Task: estimate the HSEsol+SOC result for monoclinic CaOF in C2/m.
Answer: bulk modulus 97 GPa

Task: estimate the EAM (force field) result for tetragonal Au5Al in P4/mmm.
Answer: volume 17 Å³ per atom

Task: estimate the sX-LDA result for trigonal PbMoF6 in P312 (+1.5% uniaxial strain along [0001]).
Answer: calculated band gap 2.1 eV

Q: What does r²SCAN give for cubic K2SnF6 in Fm-3m (remark: doubtful)?
A: The hole mass (harmonic mean over directions) is 3.986 m_e.

Task: estimate the PBEsol result for orthorhombic ordered Al0.625Ga0.375N in C222 (+1.5% uniaxial strain along [100], other dimensions held).
Answer: energy relative to the unstrained cell 3.208 meV/atom and uniaxial stress, positive in tension 7.968 GPa

Task: estimate the r²SCAN result for hexagonal ScAuGa in P-6m2.
Answer: energy of formation -0.8 eV per atom

Q: What does r²SCAN give for monoclinic SrTiN2O8 in C2/c (-3.6% biaxial strain in the (100) plane)?
A: The lattice constant a is 16.55 Å, the lattice constant b is 4.652 Å, the lattice constant c is 7.492 Å, the density is 3.655 g/cm³, the mean distance to the nearest neighbour is 1.495 Å and the shortest distance from Sr to its first shell of neighbours is 2.499 Å.

Task: estimate the PBEsol result for tetragonal UPd2Ge2 in I4/mmm (remark: not the ground state).
Answer: volume 18 Å³ per atom

Task: estimate the PBEsol result for tetragonal ordered Zr0.5Ti0.5MnCo in P-4m2.
Answer: energy of formation -0.3 eV per atom

Q: What does r²SCAN give for orthorhombic CoPtNi2Si5 in Imm2 (+4.5% biaxial strain in the (001) plane) (remark: doubtful)?
A: The energy relative to the unstrained cell is 27.52 meV/atom.

Q: What does LDA give for tetragonal Hf2ZrSiO8 in P-42m?
A: The mean electron mass is 2.09 electron masses.

Task: estimate the PBEsol result for Ag3BiSe4 in Fmm2.
Answer: volume 27 Å³ per atom

Task: estimate the HISS result for monoclinic Ba2Pt6Si in C2/m (on the lattice of Ca2Pt6Si).
Answer: calculated band gap 0.0 eV

Q: What does rev-vdW-DF2 give for orthorhombic IrPO2F6 in Cmmm?
A: The largest spin moment on one atom is 1.203 μB.

Q: What does MS0 give for monoclinic C4H12Br4CuN2 in C2/c?
A: The net moment is 0.0 μB per atom.

Q: What does vdW-DF2 give for tetragonal NiPtAl2 in P4/mmm?
A: The volume is 14 Å³ per atom.

Q: What does HSE06 give for SnSi3O6 in R3?
A: The calculated band gap is 2.6 eV.

Task: estimate the PBEsol result for tetragonal Pb2SnTiO6 in P4/mmm.
Answer: energy of formation -1.9 eV per atom

Task: estimate the r²SCAN result for rhombohedral SrPdF6 in R-3.
Answer: elastic constant C33 43.42 GPa, elastic constant C44 20.73 GPa, Poisson's ratio (Hill average) 0.342, longitudinal speed of sound in a polycrystal 2.832 km/s, transverse speed of sound in a polycrystal 1.386 km/s and elastic Debye temperature 187.8 K

Q: What does SevenNet-l3i5 (machine-learned potential) give for tetragonal V6WNb in P4/mmm?
A: The shear modulus (Hill average) is 32.72 GPa, the Young's modulus (Hill average) is 93.63 GPa, the elastic constant C11 is 266.6 GPa, the elastic constant C12 is 220.7 GPa, the elastic constant C13 is 192.3 GPa and the elastic constant C33 is 279.4 GPa.

Task: estimate the r²SCAN result for orthorhombic LaLuO3 (-3.6% biaxial strain in the (100) plane, other dimensions held).
Answer: calculated band gap 4.6 eV
Measurements on unstrained LaLuO3 (perovskite, Pnma) find an optical gap of 5.6 eV.

Q: What does M06-HF give for orthorhombic Bi2Se3 in Pnma (-1.5% biaxial strain in the (001) plane)?
A: The calculated smallest direct gap is 6.017 eV.
When unstrained Bi2Se3 (quintuple-layer structure, R-3m) is measured, the band gap is 0.3 eV (ARPES).

Q: What does SOGGA11-X give for orthorhombic CuHg2GaSe4 in Aem2 (remark: doubtful: it includes the strain energy of another functional's geometry)?
A: The energy relative to the I-4 order is 7.569 meV/atom.

Task: estimate the HSE06 result for tetragonal CsRbVF2Br4 in I-4m2.
Answer: largest spin moment on one atom 1.005 μB